According to DFT (PBE), gamma'-Bi2MoO6 has a static dielectric constant of 36.2.
According to HSE06 hybrid DFT, Rb2ZrF6 (rubidium hexafluorozirconate) (space group P-3m1) has a lattice constant a of 6.211 Å and a lattice constant c of 4.875 Å. Experiment gives Rb2ZrF6 (P-3m1) a = 6.16, c = 4.82 Å (diffraction).
At the r2SCAN0 level, Lu5Ge3 (space group P6_3/mcm) shows a lattice constant a of 8.266 Å and a lattice constant c of 6.216 Å. In the lab, it shows a = 8.24, c = 6.17 Å (hexagonal).
According to B3LYP, rock-salt lithium chloride (space group Fm-3m) has a static dielectric constant of 22.3. Experiment gives it a static permittivity of 11.9.
According to optB86b-vdW, K2CuIn3Se6 (space group C2/c) has a volume of 29.3 Å³ per atom. When it is measured, the volume is 28.88 Å³/atom (293 K, diffraction).
According to DFT (PBE), KI (space group Fm-3m) has a formation energy of -1.50 eV per atom. Measurements on KI (Fm-3m) find a formation enthalpy of -327.9 kJ/mol (compiled standard enthalpy).
At the DFT (PBEsol) level, Li2In2SiS6 (space group Cc) shows a calculated band gap of 2.10 eV. Experimentally, it has a band gap of 3.61 eV.
At the MS2 level, rock-salt CaSe (space group Fm-3m) (remark: without LO-TO splitting) shows a highest zone-center phonon frequency of 181 cm⁻¹. Measurements on it find a highest zone-centre phonon of 168 cm⁻¹ (single crystal, infrared reflection).
According to G0W0 from HSE06, B3 aluminum antimonide (on the r2SCAN+rVV10 structure) has a calculated least direct gap of 2.62 eV. When it is measured, the smallest direct gap is 2.22 eV (300 K).
According to MS2, bixbyite dysprosia has a formation energy of -3.66 eV per atom. Measurements on Dy2O3 (Ia-3) find a formation enthalpy of -1863.6 kJ/mol, or -3.863 eV/atom.
According to revPBE, mohite (dicopper tin trisulfide) has a lattice constant a of 6.770 Å, a lattice constant b of 11.726 Å, a lattice constant c of 6.799 Å and a cell angle β of 109.71 degrees. Experimentally, Cu2SnS3 (Cc) has a = 6.653, b = 11.537, c = 6.665 Å (single crystal, single-crystal X-ray diffraction, on the paper's own axes).
According to revPBE, cubic STO has a bulk modulus of 160 GPa. In the lab, SrTiO3 (Pm-3m) shows a bulk modulus of 174 GPa (cubic perovskite, adiabatic).
According to optB86b-vdW, phenacite (beryllium silicate) has a lattice constant a of 12.532 Å and a lattice constant c of 8.290 Å. Measurements on Be2SiO4 (R-3) find a = 12.46, c = 8.24 Å (S1_3 type).
According to vdW-DF2, LaPt (space group Cmcm) has a volume of 28.3 Å³ per atom.
At the optB86b-vdW level, spinel zinc gallate (space group Fd-3m) shows a calculated least direct gap of 2.65 eV.
At the r2SCAN meta-GGA level, LiBaB9O15 (space group R-3c) shows a volume of 11.6 Å³ per atom. In experiments on LiBaB9O15 (R-3c), the volume is 11.37 Å³/atom (293 K, diffraction).